Calculations on ZrWC2 (P-6m2) with PBEsol yield a lattice parameter a of 3.099 Å, a c of 5.395 Å, a ρ_calc of 11.07 g/cm^3 and an average nearest-neighbour interatomic distance of 2.209 Å. Calculations on YScAl2N4 (R-3m) with PBEsol yield a lattice parameter a of 3.113 Å, a c of 30.04 Å, a ρ_calc of 4.820 g/cm^3 and an average nearest-neighbour interatomic distance of 2.155 Å. Calculations on antifluorite potassium selenide with PBEsol yield a lattice parameter a of 7.585 Å, a ρ_calc of 2.393 g/cm^3, an average nearest-neighbour interatomic distance of 3.284 Å, a d_min(K–first shell) of 3.284 Å and a maximum distance from K to its first-shell neighbors of 3.284 Å. Experiment gives it a = 7.69 Å (cF12) and a density of 2.29 g/cm³. Calculations on D022 TiAl3 (I4/mmm) with PBEsol yield a lattice parameter a of 3.816 Å, a c of 8.556 Å, a ρ_calc of 3.434 g/cm^3, an average nearest-neighbour interatomic distance of 2.698 Å, a d_min(Al–first shell) of 2.698 Å and a maximum distance from Al to its first-shell neighbors of 2.866 Å. Experimentally, it has a = 3.85, c = 8.59 Å (D0_22) and a density of 3.37 g/cm³ (tetragonal). Calculations on Hf2Ge (I4/mcm) with PBEsol yield a lattice parameter a of 6.545 Å, a c of 5.262 Å, a ρ_calc of 12.66 g/cm^3, an average nearest-neighbour interatomic distance of 2.745 Å, a d_min(Hf–first shell) of 2.802 Å and a maximum distance from Hf to its first-shell neighbors of 3.498 Å. As measured, it has a = 6.595 Å (polycrystal, powder X-ray diffraction). Calculations on löllingite-type ruthenium diarsenide ((100)-plane biaxial strain: -1.5%) with PBEsol yield a lattice parameter a of 5.489 Å, a lattice parameter b of 6.078 Å, a c of 2.922 Å, a ρ_calc of 8.547 g/cm^3, an average nearest-neighbour interatomic distance of 2.413 Å and a d_min(Ru–first shell) of 2.413 Å. Experiment gives RuAs2 (Pnnm) a = 5.428, b = 6.183, c = 2.969 Å (diffraction, on the paper's own axes). Experiment gives unstrained RuAs2 (marcasite, Pnnm) a density of 8.25 g/cm³ (from X-ray cell). With PBEsol, we obtain for rock-salt barium sulfide a lattice parameter a of 6.331 Å, a ρ_calc of 4.434 g/cm^3, an average nearest-neighbour interatomic distance of 3.165 Å and an average distance from Ba to its 6 nearest neighbors of 3.165 Å. Measurements on it find a = 6.37 Å (rocksalt, 298 K) and a density of 4.3 g/cm³ (cubic, 293 K). With PBEsol, we obtain for antifluorite magnesium stannide (Fm-3m) a lattice parameter a of 6.746 Å, a ρ_calc of 3.620 g/cm^3 and an average nearest-neighbour interatomic distance of 2.921 Å. Measurements on it find a = 6.761 Å (cubic, powder, mechanically alloyed) and a density of 3.6 g/cm³ (cubic, 298 K). Calculations on YGa2 (P6/mmm) with r2SCAN yield a lattice parameter a of 4.172 Å, a c of 4.144 Å, a ρ_calc of 6.069 g/cm^3 and an average nearest-neighbour interatomic distance of 2.665 Å. When it is measured, a = 4.2, c = 4.1 Å. With PBEsol, we obtain for chalcopyrite CuInSe2 (I-42d) a lattice parameter a of 5.767 Å, a c of 11.61 Å, a ρ_calc of 5.786 g/cm^3 and an average nearest-neighbour interatomic distance of 2.452 Å. As measured, it has a = 5.77, c = 11.55 Å (experimental value quoted from Hahn et al.) and a density of 5.77 g/cm³ (chalcopyrite). With PBEsol, we obtain for 2H-LiNbS2 a lattice parameter a of 3.329 Å, a c of 12.80 Å, a ρ_calc of 4.435 g/cm^3, an average nearest-neighbour interatomic distance of 2.489 Å, a d_min(Nb–first shell) of 2.478 Å and a maximum distance from Nb to its first-shell neighbors of 2.478 Å. Experimentally, it has a = 3.331, c = 12.9 Å (diffraction). Calculations on ordered Si0.5Ge0.5 (Pmma) with r2SCAN yield a lattice parameter a of 3.922 Å, a lattice parameter b of 3.927 Å, a c of 5.541 Å, a ρ_calc of 3.920 g/cm^3 and an average nearest-neighbour interatomic distance of 2.385 Å.